Compound; Space group; System; Theory; Remark; Result; measured
LaYSbN2; I4mm; -; SCAN; doubtful: it includes the strain energy of another functional's geometry; formation energy -0.96 eV per atom; -
LaYP2; No. 123; -; PET-MAD-S 1.6 (machine-learned potential); without LO-TO splitting; highest zone-center phonon 255 cm⁻¹; -
TaPd; P4/nmm; -0.8% uniaxial strain along [100]; PBEsol; without LO-TO splitting; highest zone-center phonon 197 cm⁻¹; -
MgScCu2Ag2; Imm2; -; LDA; doubtful: it includes the strain energy of another functional's geometry; energy of mixing from MgScCu4 and MgScAg4 in the F-43m structure 29.46 meV/atom; -
In5GaAs2P2Sb2; No. 5; -; r2SCAN+rVV10; doubtful: the gap is so narrow that the bands may be inverted; hole mass (harmonic mean over directions) 0.057 m_e; -
Rb2CdBr4; No. 139; -; PBEsol; -; formation energy -1.49 eV per atom; -
GaAl2N3; No. 119; -1.5% uniaxial strain along [001]; HSE06; -; calculated smallest direct gap 4.648 eV; GaAl2N3 (alloy, P63mc): band gap = 4.87 eV (film, optical transmittance and reflectance)
zinc-blende GaN; F-43m; -; r2SCAN; -; highest zone-centre vibration of the computed cell 686.1 cm⁻¹; -
Ni2PtPd; No. 123; -; r2SCAN; -; magnetic moment 0.63 μB per atom; -
Sr2PAt; R-3m; -; PET-MAD-S 1.6+D3(BJ) (machine-learned potential); -; volume 35.9 Å³ per atom; -
Fe2O3; No. 167; -; HSE06; -; formation energy -1.28 eV per atom; formation enthalpy = -824.2 kJ/mol, or -1.708 eV/atom
AgSbO3; No. 12; -; r2SCAN50; -; calculated band gap 4.92 eV; AgSbO3 (R-3): optical gap = 2.5 eV (at room temperature, by spectroscopic ellipsometry, on a pressed pellet)
2H-Ag; -; -; r2SCAN; -; volume 17.3 Å³ per atom; volume = 17.81 Å³/atom (diffraction)
Ga3AlAsSb3; No. 156; -; LDA; without LO-TO splitting; highest zone-center phonon 333 cm⁻¹; -
Ni5Al; No. 65; -4.5% uniaxial strain along [001]; PBEsol; -; magnetic moment 0.21 μB per atom; -
In3AlSb3As; Pmm2; -; PBEsol; without LO-TO splitting; highest zone-center phonon 305 cm⁻¹; -
Cs2Na2HgP2; R-3m; -; PBEsol; -; "hole mass (harmonic mean over directions) 1.784 m_e; shear modulus (Hill average) 4.75 GPa; Young's modulus (Hill average) 12.99 GPa; elastic constant C11 26.67 GPa; elastic constant C12 9.89 GPa"; -
LiInSe2; No. 141; -; PBEsol; -; volume 21.5 Å³ per atom; -
fluorite-type SrCl2; -; -2.4% biaxial strain in the (111) plane; PBEsol; without LO-TO splitting; highest zone-center phonon 188 cm⁻¹; -
AlB3N4; No. 215; +3% uniaxial strain along [111]; CAM-B3LYP; -; calculated smallest direct gap 8.262 eV; -
LuCu4Ga; No. 65; -; PET-OMAD-S (machine-learned potential); -; bulk modulus 112 GPa; -
Rb2GeF4Br2; I4/mmm; +0.75% biaxial strain in the (100) plane; r2SCAN+rVV10; -; volume 24.4 Å³ per atom; -
YRhIn2; No. 63; -0.8% biaxial strain in the (100) plane; CHGNet 0.3.0 (machine-learned potential); -; "energy relative to the unstrained cell 0.285 meV/atom; mean in-plane stress, positive in tension -0.299 GPa"; -
MoN; P63/mmc; -; HISS; without LO-TO splitting; highest zone-center phonon 658 cm⁻¹; -